{"compound": "HgZn3Se2Te2", "space_group": "P3m1", "method": "N12", "C44 [GPa]": 17.82, "ν_H": 0.313, "speed of sound (longitudinal, polycrystalline) [km/s]": 3.490, "aggregate shear-wave velocity V_S [km/s]": 1.820, "Debye temperature from elastic wave velocities [K]": 202.0}
{"compound": "Hf1 Sn1 Te4", "space_group": "I-4", "method": "PET-OMAD-S (machine-learned potential)", "C44 [GPa]": 12.62, "ν_H": 0.241, "speed of sound (longitudinal, polycrystalline) [km/s]": 1.820, "aggregate shear-wave velocity V_S [km/s]": 1.063, "Debye temperature from elastic wave velocities [K]": 106.6}
{"compound": "Hg2Mg3S5", "space_group": "R3m", "method": "PET-OMat-S (machine-learned potential)", "C44 [GPa]": 16.40, "ν_H": 0.347, "speed of sound (longitudinal, polycrystalline) [km/s]": 4.241, "aggregate shear-wave velocity V_S [km/s]": 2.054, "Debye temperature from elastic wave velocities [K]": 236.4}
{"compound": "Ag5InF8", "space_group": "I-4", "method": "SevenNet-0 (machine-learned potential)", "C44 [GPa]": 3.35, "ν_H": 0.443}
{"compound": "TiNb4", "space_group": "R-3m", "method": "MACE-MPA-0 (machine-learned potential)", "C44 [GPa]": 26.37, "ν_H": 0.460, "speed of sound (longitudinal, polycrystalline) [km/s]": 4.525, "aggregate shear-wave velocity V_S [km/s]": 1.229, "Debye temperature from elastic wave velocities [K]": 159.0}
{"compound": "ordered Hg0.4Zn0.6S0.8Se0.2", "space_group": "R3m", "method": "PET-OMat-S (machine-learned potential)", "C44 [GPa]": 20.84, "ν_H": 0.322, "speed of sound (longitudinal, polycrystalline) [km/s]": 3.889, "aggregate shear-wave velocity V_S [km/s]": 1.991, "Debye temperature from elastic wave velocities [K]": 232.1}
{"compound": "Cu4 Sb1 Sn1", "space_group": "P4/mmm", "method": "PET-OMat-S (machine-learned potential)", "remark": "doubtful: the cell is unstable against strain in DFT", "C44 [GPa]": 25.80, "ν_H": 0.406}
{"compound": "As2 Ba1 Zr2", "space_group": "I4/mmm", "method": "PET-MAD-S 1.6 (machine-learned potential)", "C44 [GPa]": 21.05, "ν_H": 0.315, "speed of sound (longitudinal, polycrystalline) [km/s]": 3.795, "aggregate shear-wave velocity V_S [km/s]": 1.973, "Debye temperature from elastic wave velocities [K]": 220.5}
{"compound": "Ge2 Ir1 Rh1 Sr1", "space_group": "I-4m2", "method": "PET-OMat-S (machine-learned potential)", "C44 [GPa]": 56.17, "ν_H": 0.235, "speed of sound (longitudinal, polycrystalline) [km/s]": 4.176, "aggregate shear-wave velocity V_S [km/s]": 2.459, "Debye temperature from elastic wave velocities [K]": 301.2}
{"compound": "Br6 Cd1 Ti1", "space_group": "R-3", "method": "SevenNet-l3i5 (machine-learned potential)", "C44 [GPa]": 9.94, "ν_H": 0.281, "speed of sound (longitudinal, polycrystalline) [km/s]": 2.606, "aggregate shear-wave velocity V_S [km/s]": 1.438, "Debye temperature from elastic wave velocities [K]": 153.3}
{"compound": "Ge1 Mg2 O4", "space_group": "I-42m", "observed": "Ge1 Mg2 O4 (Pnma): longitudinal speed of sound = 7.4 km/s (polycrystal, 98.3% dense, 293 K, ultrasonic); Ge1 Mg2 O4 (olivine structure, Pnma): transverse speed of sound = 4.16 km/s (polycrystal, bulk density 4.038 g/cm3)", "method": "MACE-MPA-0 (machine-learned potential)", "C44 [GPa]": 44.58, "ν_H": 0.333, "speed of sound (longitudinal, polycrystalline) [km/s]": 6.067, "aggregate shear-wave velocity V_S [km/s]": 3.038, "Debye temperature from elastic wave velocities [K]": 422.3}
{"compound": "Cu1 Na2 Nb1 S4", "space_group": "I-42m", "method": "HSEsol", "C44 [GPa]": -2.90}
{"compound": "Ir1 Na1 S2", "space_group": "R-3m", "method": "PET-OMAD-S (machine-learned potential)", "C44 [GPa]": 27.14, "ν_H": 0.287, "speed of sound (longitudinal, polycrystalline) [km/s]": 4.371, "aggregate shear-wave velocity V_S [km/s]": 2.388, "Debye temperature from elastic wave velocities [K]": 305.6}
{"compound": "ScTaAg8", "space_group": "P4/m", "method": "MACE-MPA-0 (machine-learned potential)", "C44 [GPa]": 50.17, "ν_H": 0.346, "speed of sound (longitudinal, polycrystalline) [km/s]": 3.823, "aggregate shear-wave velocity V_S [km/s]": 1.855, "Debye temperature from elastic wave velocities [K]": 237.2}
{"compound": "Au1 Te2 Ti6", "space_group": "P-62m", "method": "PET-OMAD-S (machine-learned potential)", "C44 [GPa]": 51.14, "ν_H": 0.333, "speed of sound (longitudinal, polycrystalline) [km/s]": 4.983, "aggregate shear-wave velocity V_S [km/s]": 2.492, "Debye temperature from elastic wave velocities [K]": 318.2}
{"compound": "O6 Se1 Sn1 Sr1", "space_group": "P312", "method": "SevenNet-0+D3(BJ) (machine-learned potential)", "C44 [GPa]": 39.63, "ν_H": 0.309, "speed of sound (longitudinal, polycrystalline) [km/s]": 5.523, "aggregate shear-wave velocity V_S [km/s]": 2.905, "Debye temperature from elastic wave velocities [K]": 401.9}
{"compound": "YLuV2O8", "space_group": "I-4", "method": "PET-OMat-S (machine-learned potential)", "C44 [GPa]": 52.59, "ν_H": 0.326, "speed of sound (longitudinal, polycrystalline) [km/s]": 6.185, "aggregate shear-wave velocity V_S [km/s]": 3.144, "Debye temperature from elastic wave velocities [K]": 459.9}
{"compound": "chalcopyrite CuGaS2", "space_group": "I-42d", "observed": "Debye temperature = 356 K (single crystal)", "method": "PET-OMAD-S (machine-learned potential)", "C44 [GPa]": 48.36, "ω_max(Γ) of the simulation cell [cm^-1]": 350.6, "ν_H": 0.320, "speed of sound (longitudinal, polycrystalline) [km/s]": 5.351, "aggregate shear-wave velocity V_S [km/s]": 2.751, "Debye temperature from elastic wave velocities [K]": 348.3}
{"compound": "ordered LiMg0.5Hg0.5N", "space_group": "R3m", "method": "PET-OMat-S (machine-learned potential)", "C44 [GPa]": 70.32, "ν_H": 0.258, "speed of sound (longitudinal, polycrystalline) [km/s]": 4.922, "aggregate shear-wave velocity V_S [km/s]": 2.813, "Debye temperature from elastic wave velocities [K]": 405.6}
{"compound": "Sn3Ge3Si4", "space_group": "R3m", "method": "PET-OMat-S (machine-learned potential)", "C44 [GPa]": 32.02, "ν_H": 0.239, "Vickers hardness (empirical model) [GPa]": 5.325, "speed of sound (longitudinal, polycrystalline) [km/s]": 4.824, "aggregate shear-wave velocity V_S [km/s]": 2.826, "Debye temperature from elastic wave velocities [K]": 315.7}
{"compound": "MgCdZn2Te4", "space_group": "R3m", "method": "PET-MAD-S 1.6 (machine-learned potential)", "C44 [GPa]": 14.82, "ν_H": 0.310, "speed of sound (longitudinal, polycrystalline) [km/s]": 3.544, "aggregate shear-wave velocity V_S [km/s]": 1.858, "Debye temperature from elastic wave velocities [K]": 196.2}
{"compound": "C1 Ga1 Ta2", "space_group": "R3m", "method": "PET-OMat-S (machine-learned potential)", "C44 [GPa]": 124.5, "ν_H": 0.264, "speed of sound (longitudinal, polycrystalline) [km/s]": 5.110, "aggregate shear-wave velocity V_S [km/s]": 2.893, "Debye temperature from elastic wave velocities [K]": 393.4}
{"compound": "C7 Si5 Ti2", "space_group": "R3m", "method": "PET-OMat-S+D3(BJ) (machine-learned potential)", "C44 [GPa]": 52.92, "ν_H": 0.285, "speed of sound (longitudinal, polycrystalline) [km/s]": 9.732, "aggregate shear-wave velocity V_S [km/s]": 5.332, "Debye temperature from elastic wave velocities [K]": 795.2}
{"compound": "Pb2Si3Ge5", "space_group": "R3m", "method": "PET-OMAD-S (machine-learned potential)", "C44 [GPa]": 16.72, "ν_H": 0.327, "speed of sound (longitudinal, polycrystalline) [km/s]": 3.840, "aggregate shear-wave velocity V_S [km/s]": 1.949, "Debye temperature from elastic wave velocities [K]": 222.4}